Simulation summary

We ran MACE-MPA-0 (machine-learned potential) on Hf8Ni4As3P (Cm) and found that its E_form is -0.8 eV atom⁻¹.
We ran DFT-r2SCAN on Ti at the Sc position (3-fold site) in BiP₂Sc₃ (P6₃/mmc) (substituted fraction x = 1/18) and found that its DOS within ~0.4 eV of EF is 0.390 states/eV per atom.
We ran DFT-r2SCAN on the (10-10) rhombohedral trinickel diselenide surface (8.6 Å slab) and found that its mean nearest-neighbor separation is 2.272 Å, its slab thickness d between the centres of the outermost atoms is 7.656 Å and its min. internuclear distance is 2.194 Å.
We ran DFT-r2SCAN on Ge at the As position (next to 2 As and 8 V) in As₃V₅ (C2/c) (substituted fraction x = 1/12) and found that its cell parameter a is 10.62 Å, its length of lattice vector b is 9.445 Å, its c-axis length is 4.854 Å, its average bond length at the dopant site (10 nearest neighbors) is 2.551 Å and its change in average atomic volume is -0.141 %.
When Sr8SiGe3O16 (P1) is calculated with rigid-ion Morse (force field), the bulk modulus is 69 GPa.
We ran DFT (LDA) on a sheet of In2ZrI6 (R-3) (1 layer) and found that its CBM depth below vacuum is 4.2 eV.
When W substituting for Nb in 2H-NbSe2 (P63/mmc) (1 in 8) is calculated with DFT (LDA), the DOS within ~0.4 eV of EF is 0.670 states/eV per atom.
We ran r2SCAN+D3(BJ) on AuCu4Sn (F-43m) and found that its DOS within ~0.4 eV of EF is 0.352 states/eV per atom.
We ran DFT-PBEsol on the (11-20) AgAu₂Ca₄Pd surface (R-3m) (10.1 Å slab) and found that its E_vac − EF is 2.8 eV.
We ran DFT-r2SCAN on a (010)-cut slab of CaGa₂Pt (approximately 10 Å thick, with Sr on the outermost Ca sites) and found that its calculated E_gap is 0.0 eV.
When a neutral Sb vacancy (site 1 of 3) in InAl5P3Sb3 (P3m1) (48-atom cell) is calculated with vdW-DF-cx, the maximum site-projected spin moment is 0.088 Bohr magnetons.
When the (100) Ag₂SeTe₂ surface (C2/m) (3.5 Å slab) is calculated with DFT-HSE06, the E_vac − EF is 5.2 eV.
We ran r2SCAN-L on the (010) CaGa₂Ge₂Sr₂ surface (Immm) (11.6 Å slab) and found that its E_vac − EF is 3.4 eV.
When the (100) CoGeSiTi surface (Pmn2₁) (5.7 Å slab) is calculated with WC, the calculated E_gap is 0.0 eV.
When Br at the Te position (6-fold site) in Nb₃Te₄ (P6₃/m) (substituted fraction x = 1/16) is calculated with DFT-HSE06, the ΔE_sub is 0.3 eV.
We ran PET-MAD-S 1.6 (machine-learned potential) on neutral C at an interstitial site in LaPt₈Sr₃ (Cm) (pure-element reservoirs, 36-atom supercell) and found that its formation energy is 2.2 eV.
When the (010) Br₃CdIn surface (Pnma) (8.1 Å slab) is calculated with DFT-PBEsol, the ionization potential is 6.0 eV.
We ran DFT-r2SCAN on the (11-20) AlInSc surface (P-6m2) (9.3 Å slab) and found that its mean nearest-neighbor separation is 2.846 Å, its slab thickness d between the centres of the outermost atoms is 7.519 Å and its min. internuclear distance is 2.682 Å.
When a neutral C interstitial in Hf2Ta2C3N (Pmmm) (32-atom cell, from the pure elements) is calculated with DFT-r2SCAN, the formation energy is 3.8 eV.
We ran DFT (LDA) on neutral antisite P on the As sublattice in As₂PTe₃Y₆ (P-1) (36 atoms per supercell) and found that its DOS within ~0.4 eV of EF is 0.358 states/eV per atom.
When CsKMgS₄Sn (I222) is calculated with DFT-HSE06, the calculated E_gap is 3.6 eV.
We ran rVV10 on Pt₅S₅Se₃Te₂ (P3m1) and found that its DOS within ~0.4 eV of EF is 0.310 states/eV per atom.
We ran EV93 on ordered Zr₀.₅Ti₀.₅O₂ (P-42₁m) and found that its calculated lowest direct bandgap is 2.608 eV. Experimentally, Zr0.5Ti0.5O2 (alloy, Pbcn) has a band gap of 3.65 eV (diffuse reflectance at room temperature).
We ran DFT (LDA) on Mo₉NiSi₆ (C2) and found that its DOS within ~0.4 eV of EF is 0.616 states/eV per atom.